First-principles data

[DFT (PBE)] SnO, indium dopant on a tin site (InSn) in a sheet, doped with 25% indium: E_vac − E_F = 4.55 eV
[WC] orthorhombic TaNb2C3 (Immm, No. 71) (remark: doubtful: it includes the strain energy of another functional's geometry): formation energy = -0.66 eV atom⁻¹
[optB88-vdW] monoclinic Ge2BiSb3Te4Se4 (Cm, No. 8) (remark: doubtful: it includes the strain energy of another functional's geometry): E_mix (ref. Ge2BiSb3Te8 and Ge2BiSb3Se8, both Cm) = 21.88 meV/atom
[DFT (PBEsol)] rhombohedral Al2B3N5 (R3m, No. 160), lead dopant on an aluminum site (PbAl) (site 2 of 2), sublattice concentration 1/8: total spin magnetic moment of the cell = 0.998 μB, maximum local spin moment = 0.203 μB
[RPBE] rhombohedral Li4Ag2InBi(11-20) slab (R3m, No. 160), 9.3 Å slab (remark: doubtful: it includes the strain energy of another functional's geometry): surface formation energy = 0.57 J m-2
[DFT (PBEsol)] tetragonal TiNiSi4(101) slab (P4/mmm, No. 123), 9.5 Å slab: DOS within ~0.2 eV of E_F = 0.482 states/eV per atom
[HSE06@PBE] rhombohedral ordered GeS0.5Te0.5 (R3m, No. 160): calculated direct gap E_g,dir = 0.559 eV
[PBE+D3(BJ)] 1T-SnSe2: calculated energy gap = 0.33 eV; vs measured: band gap 1.0 eV (CdI2 type (C6), indirect)
[PBE+D3(BJ)] monoclinic ordered Sb2Se0.5S2.5 (Cm, No. 8), ultrathin sheet, 2-layer slab (remark: doubtful): ionization energy = 5.25 eV
[DFT-LDA] rutile-type ZnF2(001) slab, 6.3 Å slab: surface formation energy = 1.08 J m-2
[DFT (PBEsol)] CdGeN2 (P3m1), (11-20) surface, 6.6 Å film: ionization energy = 5.19 eV
[DFT (PBE)] B2 RhAl(110) slab, 17.0 Å slab: surface formation energy = 1.76 J m-2
[DFT-LDA] monoclinic PdTa2S3Se3 (Cm, No. 8), ultrathin sheet, thickness 1 layer: DOS within ~0.2 eV of E_F = 0.153 states/eV per atom
[HSE06@PBE] orthorhombic SnSi2Ge3(010) slab (Imm2, No. 44), 6.1 Å film with H-terminated surfaces: ionization energy = 4.58 eV
[HSE06@PBE] LaSO (Cmce), (110) surface, 10.7 Å film: EA = 1.34 eV
[RPBE] cubic MgIrAl2 (Fm-3m, No. 225), nickel dopant on a magnesium site (NiMg), sublattice concentration 1/8: DOS within ~0.4 eV of E_F = 0.313 states/eV per atom
[DFT (PBEsol)] rhombohedral TlAuP2 (R3m, No. 160): volume per atom = 23.6 Å³/atom
[vdW-DF-cx] C15 SrIr2, silver dopant on an iridium site (AgIr), sublattice concentration 1/16: DOS within ~0.4 eV of E_F = 0.832 states/eV per atom
[DFT (PBE)] monoclinic ordered Sn0.25Ge0.5Si0.25O2 (Pm, No. 6): hole eff. mass (directional harmonic avg.) = 1.558 m_0
[r2SCAN+D3(BJ)-ATM] trigonal ordered Mg0.5Cd0.5S0.5Se0.5 (P3m1, No. 156): volume per atom = 25.4 Å³/atom
[PET-OMat-S (machine-learned potential)] rhombohedral Ti3NbCN3 (R3m, No. 160): formation energy = -1.42 eV atom⁻¹
[r2SCAN meta-GGA] α-GeSe, ultrathin sheet, thickness 1 layer: EA = 3.32 eV; vs measured: GeSe (Pnma): electron affinity 4.27 eV (ionisation energy less the band gap)
[DFT (PBE)] ThCr2Si2-type SrCo2P2 (I4/mmm), (101) surface, 3.5 Å film: net spin moment = 0.35 Bohr magnetons per atom
[HSE06@PBE] stishovite (SiO2) (P42/mnm), (100) surface, 8.4 Å film: EA = 3.37 eV; vs measured: SiO2 (phase not stated): electron affinity 0.9 eV